According to DFT (LDA), Co2CCl2 (space group P-3m1) has a mean density of states in a window of roughly ±0.2 eV centred on E_F of 0.764 states/eV per atom, a near-E_F spin polarization of -47.78 % and a largest local spin magnetic moment μ_spin of 0.582 μB.
At the DFT (r2SCAN) level, B2 TiRh (space group Pm-3m) shows a mean density of states in a window of roughly ±0.2 eV centred on E_F of 1.349 states/eV per atom and a Fermi-surface average of v_F of 3.594 10⁵ m/s.
According to r2SCAN+rVV10, the niobium tungsten sulfide NbWS4 (space group Cm) has a mean density of states in a window of roughly ±0.2 eV centred on E_F of 0.411 states/eV per atom.
At the DFT (LDA) level, C54 TiSi2 (space group Fddd) (at 12 GPa) shows a mean density of states in a window of roughly ±0.2 eV centred on E_F of 0.333 states/eV per atom.
According to LDA (VWN), the tungsten tin selenide WSnSe4 (space group P-6m2) has a mean density of states in a window of roughly ±0.2 eV centred on E_F of 0.315 states/eV per atom.
At the DFT (PBEsol) level, CsCl-type iron monoaluminide shows a mean density of states in a window of roughly ±0.2 eV centred on E_F of 1.062 states/eV per atom, a Fermi-surface average of v_F of 3.210 10⁵ m/s, a near-E_F spin polarization of -73.50 % and a largest local spin magnetic moment μ_spin of 0.734 μB. When it is measured, the ordered moment is 0 μB (for Fe).
According to DFT (PBE), an atomically thin sheet of niobium tin telluride NbSnTe4 has a mean density of states in a window of roughly ±0.2 eV centred on E_F of 0.346 states/eV per atom.
At the DFT (r2SCAN) level, aluminum antimonide (space group R-3m) (external pressure of 2 GPa) shows a mean density of states in a window of roughly ±0.2 eV centred on E_F of 0.487 states/eV per atom, a Fermi-surface average of v_F of 14.48 10⁵ m/s, an elastic constant C11 of 75.48 GPa, an elastic constant C12 of 75.74 GPa, an elastic constant C13 of 56.14 GPa and an elastic constant C33 of 77.53 GPa.
At the SCAN level, CrCdTe2 (space group R3m) shows a mean density of states in a window of roughly ±0.2 eV centred on E_F of 0.465 states/eV per atom, a Fermi-surface average of v_F of 3.808 10⁵ m/s, a near-E_F spin polarization of 100 % and a largest local spin magnetic moment μ_spin of 3.593 μB.
According to DFT (PBEsol), nickel monosilicide (space group Pmmn) has a mean density of states in a window of roughly ±0.2 eV centred on E_F of 0.276 states/eV per atom and a Fermi-surface average of v_F of 5.912 10⁵ m/s.
At the vdW-DF-cx level, Ge2SiC (space group Cm) (uniaxial [001] strain of +4.5%) shows a mean density of states in a window of roughly ±0.2 eV centred on E_F of 0.108 states/eV per atom.
At the r2SCAN+rVV10 level, Pt3Se4Te2 (space group P3m1) shows a mean density of states in a window of roughly ±0.2 eV centred on E_F of 0.275 states/eV per atom.
At the DFT (r2SCAN) level, the Au-In-Sn compound Au3In4Sn2 (space group P3m1) shows a mean density of states in a window of roughly ±0.2 eV centred on E_F of 0.327 states/eV per atom.
At the PBE+D3(BJ) level, AuCuSn8 (space group C222) (+2% uniaxial strain along [100]) (remark: doubtful) shows a mean density of states in a window of roughly ±0.2 eV centred on E_F of 0.468 states/eV per atom.
At the DFT (PBE) level, the lanthanum ruthenium aluminum oxide La2RuAlO6 (space group Fm-3m) shows a mean density of states in a window of roughly ±0.2 eV centred on E_F of 0.425 states/eV per atom.
According to DFT (PBE), Pb2SbTaO6 (space group P4/mmm) has a mean density of states in a window of roughly ±0.2 eV centred on E_F of 0.185 states/eV per atom.